DFT results

We ran GFN1-xTB (tight binding) on Al1 B1 Ga2 P4 (P3m1) and found that its mean atomic volume is 20 Å3/atom.
When Ni1 Pb1 Zr2 (P2_1/m) is calculated with N12, the mean atomic volume is 20 Å3/atom.
We ran r2SCAN on Ag3 In1 (Pmmm) and found that its mean atomic volume is 19 Å3/atom. Experimentally, Ag3 In1 (Pm-3m) has a volume of 17.79 Å³/atom (diffraction).
We ran r2SCAN on Cu3Au-type Ni3In (uniaxial strain ε = +2.4% along [001]) and found that its mean atomic volume is 13 Å3/atom.
We ran MACE-MPA-0 (machine-learned potential) on rock-salt YN (Fm-3m) and found that its mean atomic volume is 15 Å3/atom. As measured, YN (Fm-3m) has a volume of 14.50 Å³/atom (diffraction).
We ran SevenNet-0+D3(BJ) (machine-learned potential) on Ba1 Ca1 O6 Sn2 (Imm2) and found that its mean atomic volume is 14 Å3/atom.
When Bi2 Nb1 Ta1 (Pmm2) (-1% biaxial strain parallel to (010)) is calculated with r2SCAN, the mean atomic volume is 23 Å3/atom.
We ran HISS on C1 N1 Ti2 (P3m1) and found that its mean atomic volume is 10 Å3/atom.
When Be1 Cd1 O2 (I-42d) (uniaxial strain ε = +1% along [100]) is calculated with SCAN+rVV10, the mean atomic volume is 10 Å3/atom.
We ran WC on As4 In5 Sb1 (I-4) and found that its mean atomic volume is 30 Å3/atom.
When HfV2S4Se2 (P-3m1) is calculated with rVV10, the mean atomic volume is 21 Å3/atom.
When BaZrO3 (R-3) is calculated with r2SCAN, the mean atomic volume is 16 Å3/atom. In experiments on BaZrO3 (Pm-3m), the volume is 14.73 Å³/atom (diffraction).
We ran r2SCAN on 2H-silicon carbide (P6_3mc) (+0.75% biaxial strain parallel to (11-20)) and found that its mean atomic volume is 10 Å3/atom. Experimentally, unstrained SiC (P63mc) has a volume of 10.34 Å³/atom (diffraction).
When Al1 V2 (Cmcm) (at p = 9 GPa) is calculated with r2SCAN-L, the mean atomic volume is 13 Å3/atom.
When Ga1 In1 Po1 Se2 (Cc) is calculated with r2SCAN, the mean atomic volume is 33 Å3/atom.
We ran r2SCAN on Ge1 Sn1 (Pmna) and found that its mean atomic volume is 29 Å3/atom.
We ran optB86b-vdW on Al1 Au2 Ti1 (P4/mmm) and found that its mean atomic volume is 16 Å3/atom.
We ran PBEsol on C4 Hf1 Ta1 V2 (Pmm2) and found that its mean atomic volume is 10 Å3/atom.
When Bi4 Ga1 In3 S4 (P1) is calculated with r2SCAN+D3(BJ), the mean atomic volume is 29 Å3/atom.
We ran r2SCAN on Al3 In1 N1 Sb3 (R3m) and found that its mean atomic volume is 24 Å3/atom.
When Pb4HgSe3Te2 (R3m) is calculated with HSE06, the mean atomic volume is 30 Å3/atom.
We ran optPBE-vdW on calcium metaantimonate (CaSb2O6) (C2/m) and found that its mean atomic volume is 14 Å3/atom. As measured, CaSb2O6 (P-31m) has a volume of 13.27 Å³/atom (294 K, diffraction).
When Ag2 In2 S1 Se3 (Pm) (uniaxial strain ε = -1% along [010]) is calculated with PET-OMat-S (machine-learned potential), the mean atomic volume is 28 Å3/atom.
When Si7 Sn1 (P3m1) is calculated with PBEsol, the mean atomic volume is 22 Å3/atom.